Simulation summary

| Compound | Space group | System | experiment | Method | Remark | Result |
|---|---|---|---|---|---|---|
| PbSnTeSe | P2<sub>1</sub>/m | [100]–[010] shear strain: +1.2% | - | DFT (r2SCAN) | - | E<sub>strained</sub> − E<sub>unstrained</sub> 0.415 meV atom⁻¹; shearing stress (τ) 0.358 GPa |
| C54 TiSi<sub>2</sub> | - | - | - | DFT (r2SCAN) | - | average DOS within approximately ±0.2 eV of the Fermi level 0.344 states/eV per atom |
| Na2Li2HfO4 | C2/m | - | - | DFT (r2SCAN) | - | minimum optical phonon frequency ω<sub>min</sub> at the Γ point (imaginary modes negative) 139.8 cm^-1; ε<sub>∞</sub> (isotropic average) 3.011; polarization-averaged long-wavelength refractive index 1.735 |
| SrPtTeO<sub>6</sub> | P312 | (0001) in-plane biaxial strain of -4.5%, no out-of-plane cell relaxation | - | vdW-DF3-opt1 | - | E<sub>strained</sub> − E<sub>unstrained</sub> 66.73 meV atom⁻¹; mean biaxial stress (tension positive) -17.96 GPa |
| Co<sub>3</sub>PtSi<sub>8</sub> | Pm-3m | - | - | SOGGA | - | atomic volume 13 Å3/atom |
| Y<sub>2</sub>In | P6<sub>3</sub>/mmc | - | - | r²SCAN+SOC | - | computed bandgap energy 0.0 eV |
| TiVRhPt | Pmmm | - | - | DFT (r2SCAN) | - | atomic volume 14 Å3/atom |
| Ge<sub>3</sub>S<sub>3</sub>Se<sub>2</sub>Te | P3m1 | - | - | DFT (r2SCAN) | doubtful: it includes the strain energy of another functional's geometry | formation enthalpy -0.1 eV per atom |
| SrLaZnIn | F-43m | - | - | MACE-MPA-0 (machine-learned potential) | - | longitudinal acoustic velocity (polycrystalline average) 3.405 km/s; shear sound speed (polycrystalline) 1.943 km/s; Debye temperature (elastic) 206.7 K |
| Pd<sub>4</sub>Au<sub>4</sub>Ge | I4/mmm | - | - | HSE12s | - | K<sub>0</sub> 116 GPa |
| Pb4SeTe3 | Cmmm | - | - | hybrid DFT (HSE06) | - | minimum optical phonon frequency ω<sub>min</sub> at the Γ point (imaginary modes negative) -28.56 cm^-1 |
| NiTeSe | Pmn21 | - | - | DFT (PBEsol) | - | K<sub>0</sub> 98 GPa |
| InGa<sub>3</sub>PSb<sub>3</sub> | P3m1 | [1-100] axis strained uniaxially by -2% | - | PBEsol+D3(BJ) | - | average DOS within approximately ±0.2 eV of the Fermi level 0.083 states/eV per atom |
| Li<sub>3</sub>Zr<sub>3</sub>Pd<sub>2</sub>PtGa<sub>3</sub> | Imm2 | - | - | DFT (PBEsol) | - | K<sub>0</sub> 131 GPa |
| InAgSeTe | R-3m | - | - | hybrid DFT (HSE06) | - | atomic volume 28 Å3/atom |
| La2CoCuC | P4/mmm | - | - | SevenNet-0 (machine-learned potential) | - | arithmetic mean of the Voigt and Reuss shear moduli 26.13 GPa; Young's modulus E in the Hill approximation 70.31 GPa; c<sub>11</sub> 129.2 GPa; c<sub>12</sub> 46.69 GPa; c<sub>13</sub> 29.96 GPa; c<sub>33</sub> 222.9 GPa |
| HgPbS | P3m1 | - | - | DFT (r2SCAN) | - | formation enthalpy -0.3 eV per atom |
| Al6P5As | P-4m2 | -1.6% uniaxial strain along [001] | - | DFT (PBEsol) | - | minimum optical phonon frequency ω<sub>min</sub> at the Γ point (imaginary modes negative) 77.10 cm^-1; direction-averaged lattice contribution to the thermal conductivity at 300 K 41.62 W/(m K); phonon thermal conductivity perpendicular to the c-axis at 300 K 47.99 W/(m K); c-axis lattice thermal conductivity at 300 K 28.88 W/(m K); average κ<sub>L</sub> at 300 K (isotopically pure) 41.62 W/(m K) |
| ScSbO<sub>4</sub> | P2<sub>1</sub>/c | - | - | hybrid DFT (HSE06) | - | computed E<sub>g</sub> (direct) 4.021 eV |
| chalcopyrite CuGaTe<sub>2</sub> | - | [100] axis strained by +3%, remaining dimensions unchanged | - | HISS+SOC | without LO-TO splitting | top zone-centre optical mode 209 cm^-1 |
| Ba2AgP | R-3m | - | - | DFT (r2SCAN) | - | formation enthalpy -0.8 eV per atom |
| 27R-SiC | - | - | SiC (4H polytype, P63mc): band gap 3.26 eV | hybrid DFT (HSE06) | - | computed bandgap energy 3.0 eV |
| InGaAlAs<sub>3</sub> | Pmm2 | - | - | hybrid DFT (HSE06) | - | computed bandgap energy 1.3 eV |
| WTiN | C2/m | on the lattice of WMoN | - | r²SCAN+SOC | - | average DOS within approximately ±0.2 eV of the Fermi level 0.617 states/eV per atom |
| RbOsF<sub>6</sub> | R-3 | using the KOsF<sub>6</sub> cell parameters | - | r²SCAN+SOC | - | magnetic moment per atom 0.4 Bohr magnetons per atom |
| TiHfNbIr | F-43m | - | - | DFT (PBEsol) | - | c<sub>44</sub> 62.72 GPa; ħω_p (directional average) 5.840 eV; product of resistivity and electron mean free path, averaged over directions 7.141 10⁻¹⁶ Ω m²; polycrystalline Poisson's ratio ν (Hill average) 0.344; longitudinal acoustic velocity (polycrystalline average) 4.671 km/s; shear sound speed (polycrystalline) 2.279 km/s |
| Nb<sub>3</sub>Mo<sub>5</sub> | Fmmm | - | - | hybrid DFT (HSE06) | - | computed bandgap energy 0.0 eV |
| NaAcSbH | P-6m2 | -1% uniaxial strain along [0001] | - | DFT (PBEsol) | - | atomic volume 23 Å3/atom |
| Mn<sub>2</sub>SiMoC<sub>4</sub> | P3m1 | - | - | DFT (r2SCAN) | - | atomic volume 11 Å3/atom |
| TaAu2Cu | P4mm | - | - | WC | doubtful | mean magnitude of the group velocity on the Fermi surface 4.735 10⁵ m/s |
| In<sub>2</sub>N | R-3m | - | - | HSE06+D3(BJ) | - | computed bandgap energy 0.0 eV |
| NaBiTi2O6 | C2/m | - | - | r²SCAN+D3(BJ)-ATM | - | formation enthalpy -2.6 eV per atom |